First-principles data

* In₂Ga₂P₃As (space group Pm, no. 6): HSE06 computed largest Eg near the Fermi energy 1.229 eV, computed gap between the highest occupied and lowest unoccupied levels 1.229 eV
* beta-BiTaO₄, P-for-O substitution (P_O) (site 3 of 8), 1 out of 16: HSE06 computed largest Eg near the Fermi energy 1.856 eV, computed gap between the highest occupied and lowest unoccupied levels 1.856 eV, net spin magnetisation per cell 1 μ_B, maximum local spin moment 0.548 μ_B; vs measured: undoped BiTaO4 (P-1): band gap 2.77 eV (powder, UV-visible diffuse reflectance)
* CsAgPSe₃ (space group P2₁/c, no. 14), neutral missing Se atom (v_Se) (site 2 of 3), 24 atoms/cell: N12-SX computed largest Eg near the Fermi energy 2.650 eV, computed gap between the highest occupied and lowest unoccupied levels 2.650 eV; vs measured: undoped CsAgPSe3 (P21/c): band gap 2.55 eV (powder, 295 K, diffuse reflectance)
* wolframite-type GaTaO₄, Se-for-O substitution (Se_O) (next to 1 Ga and 2 Ta), 1 out of 16: HSE06 computed largest Eg near the Fermi energy 3.071 eV, computed gap between the highest occupied and lowest unoccupied levels 3.071 eV; vs measured: undoped GaTaO4 (P2/c): band gap 4.61 eV (powder, diffuse reflectance)
* LiBC₄N₄ (space group P4̄3m, no. 215), Al-for-B substitution (Al_B), 1 out of 4: revPBE0 computed largest Eg near the Fermi energy 8.587 eV, computed gap between the highest occupied and lowest unoccupied levels 8.587 eV
* ZrTi2SiO8 (space group Cmmm), neutral Si vacancy, 48-atom cell: r²SCAN0 computed largest Eg near the Fermi energy 1.908 eV, computed gap between the highest occupied and lowest unoccupied levels 1.196 eV, net spin magnetisation per cell 4 μ_B, maximum local spin moment 0.710 μ_B
* Sc₃AlO₆ (space group C2/m, no. 12): r²SCAN+D3(BJ)-ATM computed largest Eg near the Fermi energy 3.737 eV, computed gap between the highest occupied and lowest unoccupied levels 3.737 eV
* Sr₂SnO₄ (space group P4₂/ncm, no. 138), Na-for-Sn substitution (Na_Sn), 1 out of 4: HSE06 computed largest Eg near the Fermi energy 2.374 eV, computed gap between the highest occupied and lowest unoccupied levels 0.429 eV, net spin magnetisation per cell 3 μ_B, maximum local spin moment 0.846 μ_B; vs measured: undoped Sr2SnO4 (Cmce): optical gap 4.6 eV (roughly, at an unstated temperature, by optical absorption)
* AgCrP2S6 (space group P2/c), Cd substituting for Ag, 1 in 4: HISS (remark: not the ground state; doubtful) computed largest Eg near the Fermi energy 1.257 eV; vs measured: undoped AgCrP2S6 (P2/c): optical gap 1.32 eV (300 K, absorption onset from transmission and reflection)
* LiVF₆ (space group C2/m, no. 12), O-for-F substitution (O_F) (site 2 of 2), with 16.7% oxygen: HISS (remark: doubtful: it relaxed to a cell whose proportions differ from the given one's by over 8%) computed largest Eg near the Fermi energy 3.778 eV, computed gap between the highest occupied and lowest unoccupied levels 3.778 eV, net spin magnetisation per cell 1 μ_B, maximum local spin moment 0.896 μ_B
* K₁₁SrNa₄Ag₈As₈ (space group Cm, no. 8): HSE06 computed largest Eg near the Fermi energy 1.275 eV, computed gap between the highest occupied and lowest unoccupied levels 0.000 eV
* SrTa4O11 (space group P6322), Bi substituting for Ta (site 1 of 2), 1 in 8: r²SCAN+D3(BJ) computed largest Eg near the Fermi energy 2.709 eV, computed gap between the highest occupied and lowest unoccupied levels 2.709 eV
* Rb₂SiAs₂ (space group Ibam, no. 72), neutral missing Si atom (v_Si), 30 atoms/cell: B3LYP computed largest Eg near the Fermi energy 1.367 eV, computed gap between the highest occupied and lowest unoccupied levels 1.367 eV
* MgTl₂MnF₆ (space group Fm3̄m, no. 225), Cl-for-F substitution (Cl_F), 1 out of 18: DD-RSH-CAM computed largest Eg near the Fermi energy 5.356 eV, computed gap between the highest occupied and lowest unoccupied levels 5.356 eV, net spin magnetisation per cell 15 μ_B, maximum local spin moment 4.572 μ_B
* Al₄C₂SSe (space group I4̄, no. 82), Sb-for-Se substitution (Sb_Se), 1 out of 8: HSE06 computed largest Eg near the Fermi energy 0.879 eV, computed gap between the highest occupied and lowest unoccupied levels 0.614 eV, net spin magnetisation per cell 1 μ_B, maximum local spin moment 0.265 μ_B
* zircon GdVO₄: DD-PBE0 computed largest Eg near the Fermi energy 4.911 eV, computed gap between the highest occupied and lowest unoccupied levels 4.911 eV, maximum local spin moment 6.838 μ_B
* Ba₂F₂BrI (space group P4mm, no. 99): HSE06 computed largest Eg near the Fermi energy 5.443 eV, computed gap between the highest occupied and lowest unoccupied levels 5.443 eV
* Al₄PAsSb₂ (space group I4̄, no. 82), neutral missing Sb atom (v_Sb) (site 2 of 2), 40 atoms/cell: PBEsol computed largest Eg near the Fermi energy 0.654 eV, computed gap between the highest occupied and lowest unoccupied levels 0.000 eV
* chalcopyrite CuInSe₂ (space group I4̄2d, no. 122), Sb-for-In substitution (Sb_In), 1 out of 8: r²SCAN0 computed largest Eg near the Fermi energy 1.228 eV, computed gap between the highest occupied and lowest unoccupied levels 1.228 eV; vs measured: undoped CuInSe2 (chalcopyrite, I-42d): band gap 1.02 eV
* ScTaCo₂Bi₂ (space group Pmn2₁, no. 31), Ti-for-Sc substitution (Ti_Sc), 1 out of 4: HSE06 computed largest Eg near the Fermi energy 1.038 eV, computed gap between the highest occupied and lowest unoccupied levels 0.000 eV
* TlMnSbI₆ (space group P312, no. 149): PBEsol computed largest Eg near the Fermi energy 1.379 eV, computed gap between the highest occupied and lowest unoccupied levels 1.379 eV
* HfTi₂GeO₈ (space group Cm, no. 8), Zr-for-Ti substitution (Zr_Ti) (5-fold site), 1 out of 6: r²SCAN computed largest Eg near the Fermi energy 3.062 eV, computed gap between the highest occupied and lowest unoccupied levels 3.062 eV
* Ba₂ZrSnO₆ (space group I4/mmm, no. 139), S-for-O substitution (S_O), 1 out of 18: DD-r²SCANH computed largest Eg near the Fermi energy 5.667 eV, computed gap between the highest occupied and lowest unoccupied levels 5.667 eV; vs measured: undoped BaZr0.5Sn0.5O3 (alloy, Pm-3m): band gap 4.2 eV (UV-vis diffuse reflectance at room temperature)
* SrZrGe₂O₇ (space group C2, no. 5), Sb-for-Ge substitution (Sb_Ge), 1 out of 6: LC-ωPBE (remark: doubtful) computed largest Eg near the Fermi energy 7.052 eV